First-principles data

SevenNet-0 (machine-learned potential) gives the (110) face of TaNb2Mo3 [P4/mmm] (4.5 Å thick layer) a specific surface energy of 2.4 J/m^2.
DFT (r2SCAN) gives the (100) face of Sc3AuO6 [P-1] (12.7 Å thick layer) a specific surface energy of 1.5 J/m^2.
DFT (r2SCAN) predicts that a Sc-for-Ga substitution (Sc_Ga) in Ga2Se2Te [I41md] (sublattice concentration 1/12) has a lattice constant a of 7.373 Å, a lattice constant c of 10.89 Å, a mean dopant-site bond length (CN = 4) of 2.637 Å and a lattice volume change on a per-atom basis of 1.603 %.
DFT-PBEsol gives a neutral vacant N site (Va_N) (next to 6 In) in YIn3N4 [Pm-3m] (supercell of 32 atoms) a mean outward relaxation of the nearest neighbours around the defect of 0.036 Å and a maximum atomic displacement in the host lattice of 0.036 Å.
MACE-MPA-0 (machine-learned potential) gives an Ag-for-Pt substitution (Ag_Pt) (next to 4 Mg and 8 Pt) in MgPt6Bi [P4/mmm] (sublattice concentration 1/24) a substitution energy of 0.6 eV.
SevenNet-0 (machine-learned potential) predicts that Hg2NbF6 [P-31m] (remark: without LO-TO splitting) has a highest-frequency Γ mode without LO–TO splitting of 626 cm⁻¹.
hybrid DFT (HSE06) predicts that a neutral S interstitial in HgZn5S6 [P3m1] (48-atom cell, from the pure elements) (remark: doubtful: it includes the strain energy of another functional's geometry) has a formation energy of 2.3 eV.
HSE06+D3(BJ) gives Al2Te2ClI [Cm] a calculated max. energy gap near EF of 2.629 eV and a calculated energy gap between occupied and unoccupied states of 2.629 eV.
MACE-MPA-0 (machine-learned potential) predicts that RbLi2SbBr6 [R-3] has a formation energy per atom of -1.4 eV atom⁻¹.
DFT (LDA) gives Pb substituting for Cu in Pt7Cu [Fm-3m] (1 in 4) (remark: doubtful: it includes the strain energy of another functional's geometry) a substitution energy of 0.4 eV.
DFT-PBEsol gives Ir substituting for Nb in C15 NbCo2 [Fd-3m] (1 in 8) a D(E) averaged from about 0.4 eV below to about 0.4 eV above EF of 1.468 states/eV per atom and a spin polarization near EF of -8.71 %.
DFT (r2SCAN) predicts that Heusler ZrPd2Sn has a lattice constant a of 6.593 Å, a mass density of 9.799 g/cm3, a mean nearest-neighbour distance of 2.855 Å and a mean nearest-neighbour (NN) distance of palladium for a coordination number of 8 of 2.855 Å. When it is measured, a = 6.561 Å (cubic MnCu2Al-type full Heusler, 300 K, powder XRD).